BEEF-vdW gives AlFe2Ge (Fmm2, no. 42) (alternating spin-up and spin-down (001) planes) a density of states within about 0.4 eV of the Fermi level of 0.898 states/eV per atom and a largest spin moment on one atom of 0.097 μB. PBEsol+SOC predicts that C14H22CuN4 (P-1) (at 0.5 GPa) has a largest spin moment on one atom of 0.518 μB and a largest orbital moment on one atom, in size of 0.023 μB. LDA gives CoUP2 (P4/nmm, no. 129) (+2% [001] uniaxial strain) (remark: doubtful) an energy relative to the unstrained cell of 1.891 meV/atom and a uniaxial stress, positive in tension of 0.984 GPa. LAK predicts that Li3In2 (R-3m) (+1% biaxial strain in the (0001) plane, other dimensions held) has a density of states within about 0.2 eV of the Fermi level of 0.196 states/eV per atom. rev-vdW-DF2+U gives C10H24Cu2N4O8 (P-1, no. 2) (at p = 2 GPa) (remark: not the ground state; doubtful) a hole mass (harmonic mean over directions) of 2.466 m_e. GGA-PBEsol gives Na4KCl5 (Immm, no. 71) an energy of formation of -1.86 eV/atom. GGA-PBEsol predicts that CeAsSb (P4/nmm) (on the lattice of UAsSb) (remark: doubtful: the average over energy may be far from the value at the Fermi level itself, and can even change the other way) has a density of states within about 0.4 eV of the Fermi level of 1.167 states/eV per atom. rev-vdW-DF2 gives carbon suboxide (Cmce, no. 64) (remark: doubtful) a hole mass (harmonic mean over directions) of 2.943 m_e. HSE predicts that Cu4Zr4Si3Ge (Pm, no. 6) has a calculated band gap of 0.00 eV. GGA-PBEsol gives GaB5P6 (P3m1) (+3% biaxial strain in the (10-10) plane, other dimensions held) a density of states within about 0.4 eV of the Fermi level of 0.106 states/eV per atom, an energy relative to the unstrained cell of 24.85 meV/atom and a mean in-plane stress, positive in tension of 10.03 GPa. optB88-vdW gives Ni3Co3NbTa (Amm2, no. 38) a net moment of 0.07 μB/atom. r2SCAN+D3(BJ) gives C28H22O2S4 (P21/c) (at 1 GPa) (remark: without LO-TO splitting) a top optical phonon of 3249 cm-1. LDA predicts that Fe2VScC (P4/mmm, no. 123) has a volume of 11.2 Å³/atom. HSE predicts that InV3 (P4/mmm, no. 123) has an elastic Debye temperature of 429.5 K. r²SCAN gives SnCaN2 (P4/nmm, no. 129) (in the unit cell of CaZrN2) a median energy of the optical transitions of 5.892 eV. MACE-MPA-0 (machine-learned potential) gives AlCoPt (P-62m, no. 189) an elastic Debye temperature of 272.2 K. HSE gives Au2TaSe (R-3m) (remark: without LO-TO splitting) a top optical phonon of 157 cm-1. HSEsol gives carbon diselenide (P42/mnm, no. 136) (+0.75% shear deformation between [110] and [001]) (remark: doubtful) a hole mass (harmonic mean over directions) of 0.912 m_e. In experiments on NiAs (P63/mmc), the volume is 14.07 Å³/atom (diffraction). GGA-PBEsol predicts that nickeline (nickel arsenide) has a volume of 13.9 Å³/atom. When unstrained InGaZnO4 (R-3m) is measured, the band gap is 3.27 eV (powder, optical gap). GGA-PBEsol gives IGZO (R3m, no. 160) (+3% shear deformation between [11-20] and [1-100]) a calculated smallest direct gap of 1.104 eV. Measurements on NiCo (alloy, Fm-3m) find an ordered moment of 1.8 μB (for Co, neutron diffuse scattering). LDA predicts that NiCo (Pm-3m) has a density of states within about 0.2 eV of the Fermi level of 1.816 states/eV per atom, a mean Fermi velocity of 2.003 10⁵ m/s, a spin polarisation near the Fermi level of -82.16 % and a largest spin moment on one atom of 1.616 μB. GGA-PBEsol gives SnCd6Se5Te2 (R3m) a calculated band gap of 0.26 eV. GGA-PBEsol predicts that Ag2CaCl4 (C2/m) has a volume of 25.0 Å³/atom. GGA-PBEsol predicts that WY6O12 (R-3, no. 148) has an onset of strong absorption (10 per μm) of 3.616 eV, a reflectance at 589 nm of 15.98 %, a refractive index at 589 nm of 2.332, an extinction coefficient at 589 nm of 0.000, a refractive index at 193 nm of 2.514 and an extinction coefficient at 193 nm of 0.805.